Computed values

[PET-OMAD-S+D3(BJ) (machine-learned potential)] WMoSTe3 [Pmn21]: average volume per atom = 21.5 Å^3/atom
[r2SCAN] NaYS2 [R-3m], (11-20) surface, 9.8 Å film: conduction band minimum below the vacuum level = 2.66 eV
[PET-OMat-S (machine-learned potential)] tetragonal Ti2TaAl5 [P4/mmm], tungsten on the tantalum site (W(Ta)), 1 in 4: energy of substitution = 0.57 eV
[PBEsol] hcp cadmium(0001) surface [P63/mmc], 16.9 Å film: near-Fermi-level density of states (DOS, window half-width ≈ 0.2 eV) = 0.237 states/eV per atom
[PBE] MnP-type palladium monosilicide(010) surface [Pnma], 6.9 Å film: near-Fermi-level density of states (DOS, window half-width ≈ 0.2 eV) = 0.373 states/eV per atom
[PBEsol] monoclinic YSc7N8 [C2/m], oxygen on the nitrogen site (O(N)) (site 3 of 4), 6.25% O: near-Fermi-level density of states (DOS, window half-width ≈ 0.4 eV) = 0.075 states/eV per atom
[r2SCAN] orthorhombic GaAlN2 [Pmn21] (remark: doubtful: it includes the strain energy of another functional's geometry): heat of formation = -1.10 eV atom⁻¹
[r2SCAN] cinnabar mercury telluride(10-10) surface, 9.6 Å film: conduction band minimum below the vacuum level = 4.11 eV; vs observed: HgTe (F-43m): electron affinity = 5.5 eV
[HSE06@PBE] rhombohedral lithium bismuthate(11-20) surface [R-3c], 10.9 Å film: conduction band minimum below the vacuum level = 7.64 eV
[PET-OMAD-S (machine-learned potential)] rhombohedral ZrTiC2 [R-3m], scandium on the titanium site (Sc(Ti)), 1 in 7: energy of substitution = 1.12 eV
[PBE] BiSc2SbSe2Te4 [Pm]: heat of formation = -0.74 eV atom⁻¹
[PBE+D3(BJ)] rhombohedral ScSbSe2Te [R3m], 2D form, 3 layers: energy of cleavage = 0.80 J m-2
[vdW-DF-C09] orthorhombic NbMoPd2Si2 [Pmn21]: near-Fermi-level density of states (DOS, window half-width ≈ 0.4 eV) = 0.575 states/eV per atom
[LDA] tetragonal TiGeO4(001) surface [I41/a], 5.1 Å film: conduction band minimum below the vacuum level = 4.85 eV
[r2SCAN] rhombohedral InGa3AlP5(11-20) surface [R3m], 5.9 Å film: conduction band minimum below the vacuum level = 4.88 eV
[LDA] rhombohedral ZnGe2SiTe2 [R3m], 2D form, 1 layer (remark: doubtful): WF = 5.72 eV
[PBE+D3(BJ)] CuPt-ordered GaAlAs2 [R3m], (11-20) surface, 12.2 Å film (remark: doubtful: it includes the strain energy of another functional's geometry): specific surface energy = 0.94 J m-2
[EAM (force field)] hexagonal Ti3Ag [P63/mmc]: average volume per atom = 18.0 Å^3/atom; vs observed: Ti3Ag (P4/mmm): volume = 17.31 Å³/atom (diffraction)
[PBE] trigonal Ga2Al2N3As [P3m1], mercury on the aluminum site (Hg(Al)) (next to 4 N), 1 in 8: near-Fermi-level density of states (DOS, window half-width ≈ 0.4 eV) = 0.081 states/eV per atom
[RPBE] trigonal Si3Ge2Sn(11-20) surface [P3m1], 4.1 Å film, hydrogen-capped: ionization potential (IP) = 4.97 eV
[PBE+D3(BJ)] LiPO2H2 [C2/m], sheet, 1 layer: conduction band minimum below the vacuum level = 0.91 eV
[SevenNet-0+D3(BJ) (machine-learned potential)] hexagonal W2SSe3 [P-6m2], iodine on the selenium site (I(Se)) (site 3 of 3), 1 in 18: energy of substitution = 0.75 eV
[r2SCAN+D3(BJ)] hexagonal tin carbide [P63mc], boron on the carbon site (B(C)) (site 2 of 3), 1 in 24 (remark: doubtful: it includes the strain energy of another functional's geometry): energy of substitution = 0.42 eV
[PBEsol] orthorhombic Hg2ZnSTe2(010) surface [Imm2], 6.6 Å film: conduction band minimum below the vacuum level = 4.32 eV
[HSE06@PBE] orthorhombic germanium diselenide [Fdd2], antimony on the germanium site (Sb(Ge)) (site 1 of 2), 1 in 12: calculated width of the largest electronic gap close to E_F = 0.683 eV, calculated ε(lowest unoccupied) − ε(highest occupied) = 0.592 eV, net spin magnetic moment per cell = 1 μ_B, largest atomic spin magnetic moment = 0.134 μ_B; vs observed: undoped GeSe2 (amorphous, glass): optical gap = 2.24 eV (approximate)
[PBE] trigonal Ge3C(11-20) surface [P3m1], 5.4 Å film: calculated energy band gap = 0.00 eV
[RPBE] trigonal TiMoC [P3m1] (remark: doubtful: it includes the strain energy of another functional's geometry): heat of formation = -0.49 eV atom⁻¹
[PBE] tetragonal NaMnP(100) surface [P4/nmm], 9.4 Å film: net magnetization = 0.65 μ_B/atom
[MS2] AlV2Re [Fm-3m]: average volume per atom = 13.8 Å^3/atom
[PBEsol+D3] In3AlP4 [P3m1], (11-20) surface, 4.1 Å film: ionization potential (IP) = 5.54 eV
[r2SCAN] trigonal ScGe2SbS5 [P3m1], 2D form, 1 layer (remark: doubtful): conduction band minimum below the vacuum level = 5.55 eV
[HSE06] monoclinic YSc2InGa2N6 [Cm]: calculated energy band gap = 2.48 eV